Task: estimate the MACE-MPA-0 (machine-learned potential) result for HgCs (space group P-1, no. 2).
Answer: K<sub>0</sub> 5 GPa

Q: What does r2SCAN meta-GGA give for Bi<sub>4</sub>As<sub>3</sub>Se (space group Pm, no. 6)?
A: The Debye characteristic temperature from elastic data is 135.7 K.

Task: estimate the EAM (force field) result for Pt<sub>2</sub>CoFe<sub>9</sub> (space group C2/m, no. 12) (+4.5% biaxial strain in the (001) plane).
Answer: atomic volume 12.1 Å3/atom

Task: estimate the DFT (PBEsol) result for InZn<sub>2</sub>Sc<sub>3</sub> (space group P4/mmm, no. 123).
Answer: density of states N(E) averaged over approximately E<sub>F</sub> ± 0.2 eV 0.816 states/eV per atom, Hill-averaged shear modulus G<sub>H</sub> 44.43 GPa, E<sub>VRH</sub> 112.6 GPa, elastic constant C<sub>11</sub> 114.1 GPa, elastic constant C<sub>12</sub> 59.46 GPa and elastic constant C<sub>13</sub> 68.86 GPa

Task: estimate the r2SCAN meta-GGA result for RhFeTi<sub>4</sub> (space group P4/mmm, no. 123) (-1.5% uniaxial strain along [110]).
Answer: calculated E<sub>gap</sub> 0.00 eV

Task: estimate the LDA (VWN) result for CrRbSe<sub>2</sub> (space group R-3m, no. 166).
Answer: net magnetic moment μ 0.75 Bohr magnetons per atom

Q: What does DFT (PBEsol) give for In<sub>3</sub>BN<sub>2</sub>As<sub>2</sub> (space group Pmm2, no. 25)?
A: The enthalpy of formation is 0.22 eV atom⁻¹.

Q: What does MS2 give for Hf3NbO8 (space group P-4m2) (-0.75% biaxial strain in the (001) plane) (remark: doubtful: the average over energy may be far from the value at the Fermi level itself, and can even change the other way)?
A: The density of states N(E) averaged over approximately E<sub>F</sub> ± 0.4 eV is 0.314 states/eV per atom.

Task: estimate the DFT (PBEsol) result for Co3Pd (space group P-6m2) (no spin).
Answer: calculated E<sub>gap</sub> 0.00 eV

Q: What does MS2 give for ordered Ge<sub>0.75</sub>Si<sub>0.25</sub> (space group P2<sub>1</sub>/m, no. 11) (+2% biaxial strain in the (001) plane, other dimensions held)?
A: The calculated lowest direct band-gap energy E<sub>dir</sub> is 0.288 eV.

Task: estimate the r2SCAN+D4 result for CH<sub>6</sub>N<sub>4</sub>O<sub>4</sub> (space group P2<sub>1</sub>/c, no. 14) (at 6 GPa).
Answer: average electron effective mass 3.41 m_0

Measurements on CBr2Se4 (Pna21) find a = 21.169, b = 4.176, c = 8.496 Å (diffraction, on the paper's own axes).
Q: What does HSE06+D3 give for CBr<sub>2</sub>Se<sub>4</sub> (space group Pna2<sub>1</sub>, no. 33)?
A: The lattice constant a is 21.28 Å, the unit-cell parameter b is 4.428 Å, the c lattice constant is 8.564 Å, the volumetric mass density is 4.014 g cm⁻³ and the mean NN distance is 2.114 Å.

Experimentally, unstrained BP (zincblende, F-43m) has an electron mass of 0.67 m_e (300 K).
Task: estimate the r2SCAN meta-GGA result for boron monophosphide (space group P6<sub>3</sub>/mmc, no. 194) (+0.75% biaxial strain in the (0001) plane).
Answer: average electron effective mass 0.47 m_0

Q: What does DFT-LDA give for TaCaO<sub>2</sub> (space group C2/m, no. 12) (remark: doubtful: it includes the strain energy of another functional's geometry)?
A: The enthalpy of formation is -2.46 eV atom⁻¹.

Q: What does HSE06 hybrid DFT give for SnNb<sub>7</sub> (space group I4/mmm, no. 139) (+2.4% biaxial strain in the (110) plane)?
A: The density of states N(E) averaged over approximately E<sub>F</sub> ± 0.2 eV is 0.968 states/eV per atom.

Q: What does rigid-ion Morse (force field) give for orthorhombic CaZrO3 (space group Pnma) (-1.6% uniaxial strain along [010])?
A: The E<sub>strain</sub> is 3.404 meV/atom and the uniaxial stress (tension positive) is -5.343 GPa.